First-principles data

Al2As3In4P3 (space group #146), neutral P vacancy (VP), 24-atom cell, from the pure elements | PET-MAD-S 1.6 (machine-learned potential) | formation energy: 3.17 eV
YSc2Ni3 (space group P4/mmm), (110) surface, 4.5 Å film | LDA | calculated band gap: 0.00 eV
NbCuAl (space group I4mm), (100) surface, 4.3 Å film | r2SCAN | density of states within about 0.2 eV of the Fermi level: 0.511 states/eV per atom
SrCaRu2Pb4O12 (space group P-1) | HSE06 | net magnetic moment: 0.20 μB/atom
AlAu4P10 (space group #160) | rMS-RPBEl | density of states within about 0.4 eV of the Fermi level: 0.207 states/eV per atom
Cu5Mg (space group #12) | PET-OMAD-S (machine-learned potential) | lowest optical phonon at the zone centre (negative if imaginary): 124.5 cm⁻¹
Hg2Se3Te2Zn3 (space group #8) | HSE06 | calculated band gap: 0.86 eV
AlI4Na (space group #82), (100)-oriented surface, 17.8 Å film | PBEsol | calculated smallest direct gap: 3.770 eV
BaPbAl4O8 (space group Pm) | HSE06 | mean electron effective mass: 0.55 m_e
CdMgTe3Zn (space group #44) | HSEsol+SOC | calculated smallest direct gap: 1.736 eV | hole mass (harmonic mean over directions): 0.276 m_e
Hf4PSi (space group #124), Ta replacing Hf (TaHf), 1 in 16 | HSE06 | density of states within about 0.4 eV of the Fermi level: 0.324 states/eV per atom
AuCu2La2 (space group #127), neutral Cu vacancy (VCu), 30-atom cell | HSE03 | density of states within about 0.4 eV of the Fermi level: 0.701 states/eV per atom
MoPtSe6V, neutral Mo on the Se site (Mo_{Se}) (next to 2 Mo and 1 Pt) in a sheet, 27-atom cell | PBEsol (remark: doubtful) | work function: 5.22 eV
B4Nb3Ta (space group #221) | RPA@r²SCAN | formation energy: -0.65 eV/atom
Ge2TaZr2 (space group #127), (100)-oriented surface, 10.4 Å film | PBEsol | work function: 3.88 eV
Ti5V7 (space group #164) | PET-OMat-S (machine-learned potential) | volume: 15.2 Å³/atom
Cd3Mg2STe4 (space group #44) | PBEsol (remark: doubtful: it relaxed to a cell whose proportions differ from the given one's by over 8%) | hole mass (harmonic mean over directions): 0.449 m_e
IrTiV2 (space group #216) | r2SCAN | calculated band gap: 0.00 eV
Hf3O8Si (space group #215), neutral O vacancy (VO) (4-fold site), 48-atom cell | r²SCANh | calculated widest gap near the Fermi level: 3.453 eV | calculated gap between filled and empty levels: 3.453 eV
rock-salt CeSb | r2SCAN | density of states within about 0.2 eV of the Fermi level: 1.101 states/eV per atom | mean Fermi velocity: 0.534 10⁵ m/s | spin polarisation near the Fermi level: 95.01 % | largest spin moment on one atom: 0.973 μB; vs lab value: ordered moment = 2 μB (for Ce, roughly)
Ti4CrAlN2 (space group P-6m2) | PBEsol+DMFT | largest lasting moment of a d shell in the paramagnet: 3.725 μB | largest instantaneous moment of a d shell: 3.952 μB
Sn3Ge5 (space group Fmm2), Si substituting for Ge (site 2 of 3), 1 in 20 | r2SCAN | density of states within about 0.4 eV of the Fermi level: 0.060 states/eV per atom
BaCa3Sr2 (space group #123), (110)-oriented surface, 13.0 Å film | v2-sregTM (remark: doubtful: the cells may differ in a second way, such as a distortion that only some of them made, so their differences needn't come from the stated change) | work function: 2.65 eV
Br4InK2Na (space group #10), Ni replacing In (NiIn), 1 in 4 | HSE06 | substitution energy: 0.87 eV
MoVSe4 (space group Pm) | rev-vdW-DF2 | density of states within about 0.2 eV of the Fermi level: 0.635 states/eV per atom
Ga4B2As3Sb3 (space group P3m1) | MACE-MPA-0 (machine-learned potential) | formation energy: 0.15 eV/atom
Hg3MgSTe3 (space group #38) | HSE06 | calculated band gap: 0.35 eV
CsSSe2V (space group #2), (100)-oriented surface, 10.9 Å film | r²SCAN+rVV10 (remark: doubtful: it includes the strain energy of another functional's geometry) | surface energy: 0.34 J/m2
AlInP2 (space group #39), Pb replacing In (PbIn) (site 1 of 2), 1 in 8 | r²SCAN+rVV10+SOC | calculated widest gap near the Fermi level: 0.684 eV | calculated gap between filled and empty levels: 0.000 eV; vs lab value: Al0.5In0.5P (alloy, F-43m): smallest direct gap = 2.61 eV (film, 6e+17 carriers per cm³, p-type cladding layer in laser structure, photoreflectance)
AsBi3Te3 (space group #11), (010)-oriented surface, 4.3 Å film | PBEsol | ionization energy: 4.70 eV
BrIn8S11, sheet | PBEsol (remark: doubtful) | work function: 4.30 eV
HfTi15Zn8N8 (space group P3m1) | OFR2 | density of states within about 0.4 eV of the Fermi level: 0.517 states/eV per atom